Calculated properties

ordered Mg0.75Zn0.25Te0.875Se0.125 [Imm2, #44], -2.25% biaxial strain in the (001) plane by DFT (PBEsol) -> harmonic average of the effective mass of holes over crystal directions 0.417 mₑ, E_strain 4.510 meV/atom, mean in-plane stress σ∥ (positive = tensile) -1.555 GPa
CuAu-I ordered In0.5Ga0.5As [P-4m2, #115] by AM05 (remark: doubtful) -> stiffness matrix element C13 43.47 GPa, stiffness matrix element C33 91.29 GPa, stiffness matrix element C44 41.88 GPa
Sr2In2GaPb [P3m1] by r2SCAN meta-GGA -> average DOS within approximately ±0.2 eV of the Fermi level 0.488 states/eV per atom
ordered Cd0.5Hg0.25Zn0.25S [P3m1, #156] by DFT (PBEsol) -> a-axis lattice constant 4.040 Å, unit cell dimension c 13.32 Å, calculated density 5.458 g/cc, average nearest-neighbor distance ⟨dNN⟩ 2.451 Å, shortest Cd–X distance (X in the first shell) 2.504 Å, maximum first-shell Cd–neighbour separation r_max 2.524 Å
In3Au2AlSb6 [C222], on the lattice of In3Ga2AlSb6 by DFT (PBEsol) -> calculated bandgap energy 0.00 eV
VHf4C5 [R-3m, #166] by SevenNet-l3i5 (machine-learned potential) (remark: without LO-TO splitting) -> maximum zone-center phonon frequency (no LO-TO splitting) 697 cm-1
FePO4 [Cmcm, #63], +1% biaxial strain in the (001) plane by DFT (PBE) -> maximum first-shell O–neighbour separation r_max 1.576 Å, (001) out-of-plane strain -0.752 %
NbHfC2 [Fmmm, #69] by RPBE (remark: doubtful: it includes the strain energy of another functional's geometry) -> heat of formation -0.80 eV per atom
SnSSe [Cc, #9], -1.6% uniaxial strain along [010] by MACE-MPA-0 (machine-learned potential) -> E_strain 0.269 meV/atom, axial stress under uniaxial loading (tensile positive) -0.182 GPa
Y6InAlN8 [C2/m] by DFT (PBEsol) (remark: without LO-TO splitting) -> maximum zone-center phonon frequency (no LO-TO splitting) 602 cm-1
MnO2 [P4_2nm, #102], -3% biaxial strain in the (001) plane, other dimensions held by DFT (PBE) (remark: doubtful) -> E_strain 29.33 meV/atom
Zn2SbBr [P3m1, #156] by LAK -> average DOS within approximately ±0.2 eV of the Fermi level 0.129 states/eV per atom
IrMo [Pm-3m, #221] by DFT (PBEsol) -> calculated bandgap energy 0.00 eV; vs experimental value: IrMo (Pmma): band gap = 0 eV (a metal, no gap)
Ti6TaZrSi8 [Pmm2, #25], at 8 GPa by MACE-MPA-0 (machine-learned potential) -> V/N 14.3 Å^3/atom
In8TeSeS6 [Cm] by DFT (PBE) -> shortest Se–X distance (X in the first shell) 2.673 Å, maximum first-shell Se–neighbour separation r_max 2.687 Å
cubic BaCl2 [Fm-3m, #225], -1.5% uniaxial strain along [001] by PET-MAD-S 1.6 (machine-learned potential) -> E_strain 0.929 meV/atom, axial stress under uniaxial loading (tensile positive) -0.619 GPa
hcp Al [P63/mmc] by DFT-LDA -> V/N 16.1 Å^3/atom; vs experimental value: Al (Fm-3m): volume = 16.41 Å³/atom (diffraction)
Ti2HfBa3O9 [P4mm, #99], -3% uniaxial strain along [001] by DFT (PBE) -> V/N 13.5 Å^3/atom
GeSiO4 [Cmmm], on the lattice of ZrSiO4 by DFT (PBE) -> calculated smallest direct gap 0.610 eV
ordered Mg0.5Hg0.5Cl2, two-dimensional crystal by HSE06 hybrid DFT -> VBM depth below vacuum 8.54 eV
Zr2PtAg [P4/mmm] by PBEsol+SOC -> average DOS within approximately ±0.2 eV of the Fermi level 0.999 states/eV per atom, average Fermi velocity 3.669 10⁵ m/s
Fe6K2O7 [Pnnm, #58] by PBE+U -> largest local spin magnetic moment μ_spin 3.690 Bohr magnetons
Sb4Ga3P5As2 [R3m, #160] by PET-OMAD-S (machine-learned potential) -> heat of formation 0.06 eV per atom
Sn4AuPd6Ag [C2/m, #12] by DFT (PBEsol) -> a-axis lattice constant 13.79 Å, lattice parameter b 4.550 Å, unit cell dimension c 7.876 Å, calculated density 11.60 g/cc, average nearest-neighbor distance ⟨dNN⟩ 2.708 Å, angle β between the conventional lattice vectors a and c 124.7 deg
ordered W0.25Mo0.75O3, two-dimensional crystal, +1% biaxial strain in its plane by r2SCAN meta-GGA (remark: doubtful) -> E_vac − E_CBM 7.06 eV
CrTiSr2O6 [P4/mmm, #123] by DFT (PBEsol) -> heat of formation -2.89 eV per atom
ScGaO3 [R32] by r2SCAN meta-GGA -> calculated smallest direct gap 4.625 eV
ordered Mg0.5Zn0.5O [R3m, #160], +2% biaxial strain in the (10-10) plane by PBE+D3 -> calculated bandgap energy 1.56 eV; vs experimental value: Mg0.5Zn0.5O (alloy, P63mc): band gap = 4.5 eV (film)
NbZr2N3 [Immm, #71] by DFT (PBE) -> a-axis lattice constant 3.211 Å, lattice parameter b 4.528 Å, unit cell dimension c 9.635 Å, calculated density 7.525 g/cc, average nearest-neighbor distance ⟨dNN⟩ 2.255 Å
SnZrHf2Te8 [P2/m, #10] by DFT-LDA (remark: doubtful: it includes the strain energy of another functional's geometry) -> heat of formation -0.62 eV per atom
Co3RuSi4 [R3, #146] by SevenNet-l3i5 (machine-learned potential) -> heat of formation -0.59 eV per atom
TiHfMgSrO6 [F-43m, #216], at 4 GPa by DFT (PBEsol) -> a-axis lattice constant 7.852 Å, calculated density 5.958 g/cc, average nearest-neighbor distance ⟨dNN⟩ 2.095 Å, shortest O–X distance (X in the first shell) 1.912 Å, maximum first-shell O–neighbour separation r_max 2.014 Å, dilatation ΔV/V -2.071 %